First-principles data

DFT (PBEsol) run on SiO2 (C2) finished: cell parameter a = 7.656 angstrom, cell parameter along the b axis = 12.04 angstrom, c-axis length = 4.951 angstrom, theoretical density = 1.913 g cm⁻³, average nearest-neighbor distance = 1.631 angstrom, β (conventional cell) = 113.9 degrees [expt.: SiO2 (low-tridymite): density = 2.26 g/cm³ (298 K)]
DFT (PBEsol) run on LaYCo4Au4As4 (Pm), +1% uniaxial deformation along [100] finished: cell parameter a = 7.574 angstrom, cell parameter along the b axis = 3.740 angstrom, c-axis length = 8.350 angstrom, theoretical density = 10.96 g cm⁻³, average nearest-neighbor distance = 2.497 angstrom, minimum first-shell distance around La = 3.014 angstrom
DFT (PBEsol) run on BAl3As4 (Amm2) finished: electron effective mass m* = 0.13 mₑ
optB88-vdW run on Sr2TiSnO6 (I4/m), +2.4% biaxial strain in the (001) plane (remark: doubtful) finished: hole effective mass m_h* harmonically averaged over directions = 1.711 mₑ
DFT (PBEsol) run on RuCuAl2 (P4/mmm), -1% (100) biaxial strain finished: N(E) within ~0.2 eV of E_F = 0.300 states/eV per atom, Fermi velocity averaged over the Fermi surface = 6.553 10⁵ m/s, strain energy = 1.998 meV atom⁻¹, mean in-plane stress σ_∥ (positive = tensile) = -2.518 GPa
DFT (PBEsol) run on GaScO3 (R3m) finished: ΔH_f = -2.54 eV atom⁻¹
r2SCAN meta-GGA run on Cd6SeSTe4 (P3), -1.2% uniaxial deformation along [1-100] finished: electron effective mass m* = 0.10 mₑ
DFT-LDA run on GeZr2O6 (Immm) finished: theoretical density = 6.415 g cm⁻³, average nearest-neighbor distance = 2.098 angstrom, cell parameter a = 3.496 angstrom, cell parameter along the b axis = 4.958 angstrom, c-axis length = 10.48 angstrom, ⟨d_NN⟩ (Ge site, 8-fold coordination) = 2.086 angstrom
DFT (PBE) run on MnFeNi6 (Fm-3m), -0.75% (001) biaxial strain finished: N(E) within ~0.2 eV of E_F = 0.755 states/eV per atom, DOS spin polarization near E_F = -32.03 %, maximum spin magnetic moment on a single atom = 3.086 Bohr magnetons
SevenNet-0+D3(BJ) (machine-learned potential) run on ZnIn2Se4 (Ama2) finished: modulus of rigidity (Hill average) = 14.55 GPa, Young's modulus (Voigt–Reuss–Hill average) = 38.40 GPa, largest normal-mode wavenumber at the simulation cell's Brillouin-zone center = 208.1 cm-1, energy relative to the ordered I-4 structure = 11.53 meV atom⁻¹, Poisson's ratio (Voigt–Reuss–Hill average) = 0.320, polycrystalline longitudinal sound velocity = 3.186 km/s
PBE+D3(BJ) run on Sb8Te3Se9 (Pm), +1% axial strain along [010] at fixed cross-section finished: average nearest-neighbor distance = 2.727 angstrom, minimum first-shell distance around Te = 2.942 angstrom, maximum first-shell bond length around tellurium = 2.966 angstrom
PET-MAD-S 1.6 (machine-learned potential) run on PtPdNi2Si4 (Pm), +1.5% uniaxial deformation along [010] finished: volume = 13.6 A^3/atom
DFT (PBEsol) run on Ni3Zn (Pm-3m), on the lattice of Ni3Si finished: second-order elastic constant C12 = 224.8 GPa, second-order elastic constant C44 = 144.5 GPa, maximum spin magnetic moment on a single atom = 0.432 Bohr magnetons, Poisson's ratio (Voigt–Reuss–Hill average) = 0.345, polycrystalline longitudinal sound velocity = 6.173 km/s, polycrystalline transverse sound velocity = 3.006 km/s
DFT (PBEsol) run on NbMnN (I41md), +2% (001) biaxial strain finished: N(E) within ~0.2 eV of E_F = 0.581 states/eV per atom, maximum spin magnetic moment on a single atom = 1.980 Bohr magnetons, strain energy = 11.31 meV atom⁻¹, mean in-plane stress σ_∥ (positive = tensile) = 7.711 GPa
DFT (PBEsol) run on SiSn (Pm-3m) (remark: doubtful: it includes the strain energy of another functional's geometry) finished: ΔH_f = 0.38 eV atom⁻¹
GFN1-xTB (tight binding) run on WNbSSe3 (P3m1) (remark: doubtful: it relaxed to a cell whose proportions differ from the given one's by over 8%) finished: calculated energy band gap = 0.00 eV
r2SCAN meta-GGA run on TiNi4Al (F-43m), -1.6% (001) biaxial strain finished: volume = 11.8 A^3/atom
PET-OMat-S (machine-learned potential) run on K4PtNi (R-3m), -1% uniaxial deformation along [1-100] finished: volume = 38.3 A^3/atom
TPSS run on AlYO3 (P3m1), +2% (0001) biaxial strain finished: calculated E_g^dir = 3.168 eV
MACE-MPA-0 (machine-learned potential) run on ScPb2SbO6 (P4/mmm), +1.2% biaxial strain in the (100) plane finished: volume = 14.0 A^3/atom
PBE+U run on LaBi3Fe4O12 (Pm) finished: cell parameter a = 5.504 angstrom, cell parameter along the b axis = 7.884 angstrom, c-axis length = 5.701 angstrom, β (conventional cell) = 90.40 degrees
r2SCAN meta-GGA run on GaAl2N3 (P3m1) finished: calculated E_g^dir = 3.667 eV [expt.: GaAl2N3 (alloy, P63mc): band gap = 4.87 eV (film, optical transmittance and reflectance)]
DFT-LDA run on cubic GaSb, +1.5% uniaxial deformation along [111] (remark: without LO-TO splitting) finished: highest optical phonon frequency at Γ = 226 cm-1 [expt.: GaSb (F-43m): highest zone-centre phonon = 226 cm⁻¹ (by Raman scattering, on a bulk sample)]
GLLB-SC run on WMo3S8 (Imm2), -1.5% biaxial strain in the (010) plane, other dimensions held finished: calculated energy band gap = 1.24 eV
r2SCAN meta-GGA run on rhombohedral NiF3 (R-3c) finished: volume = 10.6 A^3/atom
HSE06 hybrid DFT run on SbAlSeTe2, two-dimensional (2D) nanosheet (remark: doubtful) finished: EA = 3.78 eV
GFN1-xTB (tight binding) run on WSe3 (P4/ncc), -2% (001) biaxial strain finished: volume = 26.3 A^3/atom
DFT (PBE) run on Ga2NP (P3m1), +3% (0001) biaxial strain finished: DOS(E_F) = 0.082 states/eV per atom, strain energy = 17.85 meV atom⁻¹, mean in-plane stress σ_∥ (positive = tensile) = 5.697 GPa
GFN1-xTB (tight binding) run on Ga2Al3P5 (I-4m2) finished: volume = 21.8 A^3/atom
MACE-MPA-0 (machine-learned potential) run on Hf2VNb3N6 (P3m1) finished: volume = 10.9 A^3/atom
r2SCAN meta-GGA run on WMoN (P2/m), +1.5% shear strain between [010] and [100] finished: average nearest-neighbor distance = 2.147 angstrom, minimum first-shell distance around W = 2.139 angstrom, maximum first-shell bond length around tungsten = 2.154 angstrom
r2SCAN+rVV10 run on AuScSTe (R3m) (remark: doubtful) finished: N(E) within ~0.2 eV of E_F = 0.035 states/eV per atom